First-principles data

With PBE+D2, we obtain for AlBAs2 [Amm2] a calculated energy band gap of 0.00 eV.
Calculations on Ba3TaTi2O9 [P4/mmm] (+1.12% shear strain between [100] and [001]) with DFT (r2SCAN) yield a calculated energy band gap of 0.00 eV.
Calculations on ordered CdSe0.5Te0.5 [R3m] with HSE06@PBE yield a calculated energy band gap of 0.90 eV.
With DFT (PBEsol), we obtain for PdRuSi [Amm2] a calculated energy band gap of 0.00 eV.
With GW (G0W0@PBE), we obtain for ordered InSe0.5S0.5 [R3m] a calculated energy band gap of 1.14 eV.
With r2SCAN+D3(BJ), we obtain for ordered In0.5Ga0.5S [P63mc] (+1.5% (0001) biaxial strain) a calculated energy band gap of 1.18 eV.
Calculations on Sc4YBN6 [P3m1] with DFT (PBEsol) yield a calculated energy band gap of 0.99 eV.
With HSE06@PBE, we obtain for MgZnO2 [P3m1] (+1% biaxial strain in the (0001) plane) a calculated energy band gap of 3.45 eV. Experimentally, MgZnO2 (alloy, P63mc) has a band gap of 4.5 eV (film).